Calculated properties

Crystal & Space group & System & Functional & Result & observed \\
\hline
(11$\bar{2}$0)-oriented Li$_2$F surface & P$\bar{3}$m1, No. 164 & 4.3 Å film & r2SCAN meta-GGA & density of states within about 0.2 eV of the Fermi level 0.225 states/eV per atom & - \\
(001)-oriented rock-salt yttrium nitride surface & - & 12.3 Å film & HSE06@PBE & computed smallest direct gap 1.356 eV & bulk YN (Fm-3m): smallest direct gap 1.45 eV (powder, optical absorption edge) \\
ordered Ta$_{0.5}$Nb$_{0.5}$N & P$\bar{3}$m1, No. 164 & - & PET-OMAD-S (machine-learned potential) & volume 10.7 Å³/atom & - \\
(001)-oriented alpha-zinc diphosphide surface & - & 4.6 Å film & PET-OMat-S (machine-learned potential) & surface energy 0.46 J/m2 & - \\